Crystal & Space group & System & observed & Method & Result \\
\hline
KPt2S3 & R-3m, rhombohedral & - & - & DFT (PBE) & calculated smallest direct gap 1.23 eV \\
Cs4EuSi2Te6 & P1, triclinic & - & - & DFT (PBE) & calculated smallest direct gap 0.43 eV \\
BaKSb & Pnma, orthorhombic & - & - & hybrid DFT (HSE06) & calculated smallest direct gap 1.45 eV \\
perovskite thallium manganese trifluoride & - & - & - & hybrid DFT (HSE06) & calculated smallest direct gap 4.44 eV \\
AgCu4LuS4 & P2/c, monoclinic & - & - & hybrid DFT (HSE06) & calculated smallest direct gap 1.84 eV; volumetric mass density 6.57 g cm⁻³; energy relative to the most stable decomposition products 32 meV per atom \\
Br3Cu2Tl & Cmcm, orthorhombic & - & - & HSEsol & calculated smallest direct gap 3.23 eV; calculated E_gap with SO coupling 2.85 eV; volumetric mass density 5.98 g cm⁻³; energy relative to the most stable decomposition products 12 meV per atom \\
BaCs2F4 & I-42d, tetragonal & - & - & hybrid DFT (HSE06) & calculated smallest direct gap 8.13 eV; volumetric mass density 5.09 g cm⁻³; energy relative to the most stable decomposition products 76 meV per atom \\
Bi2O2Se & R-3 & - & - & r2SCAN+D4 & calculated smallest direct gap 2.08 eV \\
AlLi3O5Si & Pna2_1, orthorhombic & - & - & hybrid DFT (HSE06) & calculated smallest direct gap 6.44 eV \\
F5Mn2Na & P-42m, tetragonal & - & - & DFT (r2SCAN) & calculated smallest direct gap 2.97 eV \\
Ba2LuSbO6 & Fm-3m & - & - & hybrid DFT (HSE06) & calculated smallest direct gap 5.50 eV; volumetric mass density 7.59 g cm⁻³ \\
Ag2Te & Cmcm & - & - & DFT (PBE) & calculated smallest direct gap 0.34 eV \\
LaSSe & P2_1/c, monoclinic & - & - & hybrid DFT (HSE06) & calculated smallest direct gap 1.55 eV \\
rhombohedral potassium niobium oxide & R3m, rhombohedral & - & - & hybrid DFT (HSE06) & calculated smallest direct gap 4.63 eV \\
Cs3BAs2 & C2/c & - & - & hybrid DFT (HSE06) & calculated smallest direct gap 2.33 eV \\
thallium indium sulfide (TlInS2) & I4/mcm, tetragonal & - & TlInS2 (monoclinic layered, C2/c): smallest direct gap 2.28 eV (300 K, optical measurements) & HSEsol & calculated smallest direct gap 1.25 eV; volumetric mass density 6.39 g cm⁻³; energy relative to the most stable decomposition products 21 meV per atom \\
Br4MnZn & R-3m, rhombohedral & - & - & r2SCAN+U+rVV10 & calculated smallest direct gap 3.35 eV \\
M'-yttrium orthotantalate & P2/c, monoclinic & - & YTaO4 (C2/c): optical gap 5.0 eV (single crystal, absorption edge from Tauc plots of polarized transmittance) & hybrid DFT (HSE06) & calculated smallest direct gap 6.10 eV \\
AlAsBeTe & Pca2_1, orthorhombic & - & - & hybrid DFT (HSE06) & calculated smallest direct gap 2.56 eV \\
CuO2Tl & Cmcm, orthorhombic & - & - & DFT (r2SCAN) & calculated smallest direct gap 0.94 eV \\
Ni4O5Sr & R-3m, rhombohedral & - & - & DFT (r2SCAN) & calculated smallest direct gap 2.62 eV \\
Ac2INO5 & Pc, monoclinic & no spin & - & r2SCAN+rVV10 & calculated smallest direct gap 2.80 eV \\
AgF5Zn & C2/c, monoclinic & - & - & DFT (r2SCAN) & calculated smallest direct gap 0.83 eV \\
AlGaLu2O6 & Ibca, orthorhombic & - & - & hybrid DFT (HSE06) & calculated smallest direct gap 5.63 eV; volumetric mass density 7.79 g cm⁻³; energy relative to the most stable decomposition products 38 meV per atom \\